DFT results

Q: What does r²SCAN give for the point defect Ta_Sn in Ca2SnO4 in Pbam (1/4 substitution)?
A: The lattice constant a is 5.726 Å, the lattice constant b is 9.700 Å, the lattice constant c is 3.298 Å, the mean distance from the doped site to its 6 nearest neighbours is 2.025 Å and the change in volume per atom is 0.502 %.

Q: What does r²SCAN give for TaPt in Pmma?
A: The lattice constant a is 4.653 Å, the lattice constant b is 2.785 Å and the lattice constant c is 4.999 Å.

Task: estimate the r²SCAN result for the point defect In_Al (site 1 of 2) in GaAl5P6 in P31m (1/15 substitution).
Answer: lattice constant a 6.717 Å, lattice constant c 6.380 Å, mean distance from the doped site to its 4 nearest neighbours 2.516 Å and change in volume per atom 1.234 %

Task: estimate the r²SCAN result for Sn2Ge5C in Pm.
Answer: lattice constant a 6.917 Å, lattice constant b 3.978 Å, lattice constant c 6.986 Å, density 5.636 g/cm³, mean distance to the nearest neighbour 2.289 Å and β of the conventional cell 110.1 °

Q: What does r²SCAN give for CsRb2Ag3Bi2 in R-3m?
A: The lattice constant a is 6.521 Å and the lattice constant c is 23.62 Å.

Q: What does HSE give for double perovskite Sr2LuBiO6?
A: The lattice constant a is 5.846 Å, the lattice constant b is 5.944 Å, the lattice constant c is 10.16 Å, the density is 7.529 g/cm³, the mean distance to the nearest neighbour is 2.184 Å and the β of the conventional cell is 125.0 °.

Q: What does r²SCAN give for the point defect Zn_Ta in NiTa2O6 in P42/mnm (1/8 substitution)?
A: The lattice constant a is 4.684 Å, the lattice constant c is 9.038 Å, the mean distance from the doped site to its 6 nearest neighbours is 2.086 Å and the change in volume per atom is -2.657 %.

Q: What does GGA-PBEsol give for RuSn4 in Ccce?
A: The lattice constant a is 6.234 Å, the lattice constant b is 11.79 Å, the lattice constant c is 6.183 Å, the density is 8.418 g/cm³, the mean distance to the nearest neighbour is 2.725 Å and the shortest distance between two atoms is 2.725 Å.

Task: estimate the r²SCAN result for Mg2V3O8 in C2/m.
Answer: lattice constant a 10.57 Å, lattice constant b 5.726 Å, lattice constant c 4.779 Å, density 4.090 g/cm³, mean distance to the nearest neighbour 1.870 Å and β of the conventional cell 112.4 °

Q: What does GGA-PBEsol give for La5Si2Te in Fmmm?
A: The lattice constant a is 11.27 Å, the lattice constant b is 11.27 Å and the lattice constant c is 14.21 Å.

Q: What does r²SCAN give for the point defect Nb_Mg in antifluorite Mg2Ge in Fm-3m (1/32 substitution)?
A: The lattice constant a is 6.361 Å, the mean distance from the doped site to its 4 nearest neighbours is 2.702 Å and the change in volume per atom is -0.300 %.

Task: estimate the r²SCAN result for FeRhNi6 in P4/mmm.
Answer: lattice constant a 5.044 Å and lattice constant c 3.526 Å

Task: estimate the r²SCAN result for the point defect Li_Nb (5-fold site) in tetragonal Nb4N3 (1/20 substitution).
Answer: lattice constant a 4.383 Å, lattice constant c 8.604 Å, mean distance from the doped site to its 5 nearest neighbours 2.167 Å and change in volume per atom -0.695 %

Task: estimate the GGA-PBEsol result for the point defect Mg_Ni in L12 Ni3Al (1/24 substitution).
Answer: lattice constant a 3.540 Å, mean distance from the doped site to its 12 nearest neighbours 2.558 Å and change in volume per atom 1.736 %

Task: estimate the r²SCAN result for K2BaCuN6O12 in Fmmm.
Answer: lattice constant a 10.62 Å, lattice constant b 10.67 Å and lattice constant c 11.19 Å
Measurements on it find a = 10.685, b = 10.728, c = 11.219 Å (diffraction, on the paper's own axes).

Q: What does r²SCAN give for Pb substituting for Sb (site 2 of 2) in RbSbS2 in P-1 (12.5% Pb)?
A: The lattice constant a is 6.599 Å, the lattice constant b is 6.600 Å, the lattice constant c is 12.16 Å, the mean distance from the doped site to its 4 nearest neighbours is 2.820 Å and the change in volume per atom is 0.747 %.

Task: estimate the GGA-PBEsol result for Na substituting for Gd in hexagonal Gd2O3 in P-3m1 (25% Na).
Answer: lattice constant a 3.806 Å, lattice constant c 5.235 Å, mean distance from the doped site to its 7 nearest neighbours 2.384 Å and change in volume per atom -5.175 %

Q: What does r²SCAN give for Y3AlN in Cmcm?
A: The lattice constant a is 3.601 Å, the lattice constant b is 12.72 Å, the lattice constant c is 9.641 Å, the density is 4.628 g/cm³, the mean distance to the nearest neighbour is 2.577 Å and the shortest distance between two atoms is 2.430 Å.

Q: What does r²SCAN give for the point defect Ta_Nb in Ti2NbB4 in Immm (1/5 substitution)?
A: The lattice constant a is 3.061 Å, the lattice constant b is 3.283 Å, the lattice constant c is 13.81 Å, the mean distance from the doped site to its 12 nearest neighbours is 2.438 Å and the change in volume per atom is -0.130 %.

Q: What does r²SCAN give for anatase TiO2 in I41/amd?
A: The lattice constant a is 3.787 Å, the lattice constant c is 9.589 Å, the density is 3.858 g/cm³, the mean distance to the nearest neighbour is 1.937 Å and the mean distance from Ti to its 6 nearest neighbours is 1.954 Å.
In experiments on it, a = 3.784, c = 9.515 Å (anatase) and the density is 3.84 g/cm³ (anatase, specific gravity).

Task: estimate the r²SCAN result for the point defect Ge_As in RbK2Cu3As2 in R-3m (1/8 substitution).
Answer: lattice constant a 5.812 Å, lattice constant c 20.70 Å, mean distance from the doped site to its 3 nearest neighbours 2.369 Å and change in volume per atom 0.790 %

Task: estimate the r²SCAN result for the point defect Al_Hg in RbHgSbSe3 in P21/c (1/4 substitution) (remark: doubtful: the k-mesh, or the interpolation on it, may be too coarse).
Answer: lattice constant a 7.879 Å, lattice constant b 11.63 Å and lattice constant c 8.818 Å

Q: What does r²SCAN give for Zr substituting for Ti (14-fold site) in Ti4GeN2 in Cmcm (1 in 24)?
A: The lattice constant a is 3.195 Å, the lattice constant b is 10.21 Å, the lattice constant c is 10.69 Å, the mean distance from the doped site to its 2 nearest neighbours is 2.185 Å and the change in volume per atom is 1.205 %.

Q: What does r²SCAN give for In substituting for Si in Sn2GeSi in P-6m2 (1 in 8)?
A: The lattice constant a is 4.296 Å, the lattice constant c is 14.21 Å, the mean distance from the doped site to its 4 nearest neighbours is 2.701 Å and the change in volume per atom is 1.556 %.